At the rev-vdW-DF2 level, ReVS2Se2 in P-6m2 shows a volume of 18.9 Å³ per atom. Measurements on SiC (R3m) find a volume of 10.35 Å³/atom (diffraction). According to Tersoff (force field), SiC in P3m1 has a volume of 10.4 Å³ per atom. At the PBE+D3(BJ) level, trigonal Mg3Zn5O8 in P3m1 ((11-20) plane strained biaxially by +1%) shows an average electron effective mass of 0.26 m_0. According to PBE+U, monoclinic Gd2SCl4 in C2/c has a formation energy per atom of -2.64 eV per atom. At the revPBE level, hexagonal diamond Si in P63/mmc ((0001) plane strained biaxially by -1.5%) shows a lowest Γ-point phonon frequency excluding acoustic modes (imaginary reported as negative) of 106.0 cm⁻¹. According to DFT-PBE, trigonal MgGeZnO3 in P3m1 has a directional harmonic mean hole mass ⟨1/m_h*⟩⁻¹ of 2.026 m_0. Experiment gives unstrained Ta2O5 (phase not stated) a band gap of 4.2 eV (300 K). According to DFT-PBEsol, Ta2O5 in Pmmn (-0.5% biaxial strain in the (001) plane) has a theoretical band-gap energy of 2.18 eV. According to DFT-PBEsol, hexagonal LaIr3Ge2 in P6/mmm (uniaxial [1-100] strain of +3%) has a volume of 17.7 Å³ per atom. At the SevenNet-0 (machine-learned potential) level, a free-standing 2D crystal of WReS4 (uniaxial ΔL/L_0 = -1% along the in-plane direction orthogonal to a shortest lattice vector) shows a strain energy of 0.590 meV/atom and a 2D uniaxial stress σ (positive in tension) of -0.669 N/m. As measured, ScYO3 (phase not stated) has a band gap of 5.8 eV (film, co-sputtered on Ge). According to DFT-r2SCAN, ScYO3 in P3m1 has a theoretical band-gap energy of 4.11 eV. According to PBEsol+D3(BJ), In3GaSe2S2 in R3m (+2.4% biaxial strain in the (0001) plane, other dimensions held) has a theoretical band-gap energy of 0.30 eV. According to DFT-PBE, Si3C5 in P-43m has a formation energy per atom of 0.14 eV per atom.